[HISS] RhSr2 (Fm-3m), (110) slab, 10.2 Å thick film: computed energy band gap = 0.0 eV
[DFT-HSE06] CuCo2Zr2 (P4/mbm), (100) slab, 13.2 Å thick film: computed energy band gap = 0.0 eV
[SG4] WMoO6 (Pm): computed energy band gap = 1.5 eV
[HISS] IrMn5 (P-62m), (10-10) slab, 11.3 Å thick film: computed energy band gap = 0.0 eV
[DFT-PBEsol] HgAg2GeS2Se2 (Fmm2), (110) slab, 14.4 Å thick film: computed energy band gap = 0.5 eV
[DFT-r2SCAN] PdNa2H6 (Fm-3m), (111) slab, 12.5 Å thick film: computed energy band gap = 3.5 eV
[DFT-HSE06] rhombohedral BaBiO3 (R-3), (11-20) surface, 9.3 Å film: computed energy band gap = 1.6 eV
[DFT-HSE06] AlPd8Fe2 (C2/m), (100) slab, 13.2 Å thick film: computed energy band gap = 0.0 eV
[DFT-r2SCAN] GaGeSb (R-3m), (10-11) slab, 14.5 Å thick film: computed energy band gap = 0.0 eV
[HSE12s] AgInS2 (Pna21): computed energy band gap = 1.8 eV [lab value: band gap 2.01 eV (10 K, photoluminescence)]
[r2SCAN+D3(BJ)-ATM] NbSe2Br2 (C2/m), 2D slab, 2 monolayers: computed energy band gap = 1.3 eV
[DFT-HSE06] TlSe-type GaInTe2, (100) slab, 16.5 Å thick film: computed energy band gap = 0.5 eV